With HSE06 hybrid DFT, we obtain for a 2D sheet of CaBi₂O₄ in R-3m (2 layers) a VBM depth below vacuum of 4.9 eV.

Calculations on Ba₂Ag₂CoO₂Se₂ in I4/mmm with GGA-PBEsol yield a D(E) averaged from about 0.4 eV below to about 0.4 eV above E_F of 0.468 states/eV per atom, a spin polarisation near the Fermi level of -71.75 % and a highest spin moment of any atom of 2.054 Bohr magnetons. Experimentally, it has an ordered moment of 3.97 μB (for Co, 5 K, powder neutron diffraction).

With PET-OMat-S (machine-learned potential), we obtain for Ti₃TaAl₂C₂ in P3m1 a formation enthalpy of -0.7 eV per atom.

With PET-MAD-S 1.6 (machine-learned potential), we obtain for the (100) surface of Ca2Pd3Sb2 in C2/m (14.9 Å film) a surface formation energy of 0.8 J m⁻².

With HSE06 hybrid DFT, we obtain for a (100) film of PdZrAs2 (about 8 Å thick (on the ordered crystal's own axes), with Zn for the outermost Pd) a D(E) averaged from about 0.2 eV below to about 0.2 eV above E_F of 0.387 states/eV per atom.

With HSE06 hybrid DFT, we obtain for Sb substituting for Hg in CuHg₂GaSe₄ in I-42m (1 in 8) (remark: doubtful: it includes the strain energy of another functional's geometry) a substitutional energy of 2.1 eV.

With GGA-PBEsol, we obtain for IrAsTe in P2₁/c (remark: without LO-TO splitting) an ω_max(Γ) of 277 cm⁻¹.

With r2SCAN meta-GGA, we obtain for the (100) surface of SrSnS2F in P4/nmm (5.8 Å film) a D(E) averaged from about 0.2 eV below to about 0.2 eV above E_F of 0.333 states/eV per atom.

With r²SCAN+rVV10, we obtain for Rb₂LiCrI₆ in P-3m1 (remark: doubtful: it includes the strain energy of another functional's geometry) a formation enthalpy of -1.4 eV per atom.

With rVV10, we obtain for a sheet of Sn2Pt2SSe7 in Cm (2 layers) a cleavage energy E_cl of 0.5 J m⁻².

With r2SCAN meta-GGA, we obtain for Sc₄FeCo₃(100) surface in I4/mmm (4.3 Å film) a D(E) averaged from about 0.2 eV below to about 0.2 eV above E_F of 0.813 states/eV per atom, a spin polarisation near the Fermi level of -42.60 % and a highest spin moment of any atom of 2.590 Bohr magnetons.

Calculations on a neutral Ge self-interstitial in Ca₃PdGe₃ in Cmcm (28-atom cell, from the pure elements) with r2SCAN meta-GGA (remark: doubtful: a label or description may not fit the structure that was computed) yield an energy of formation of 1.2 eV.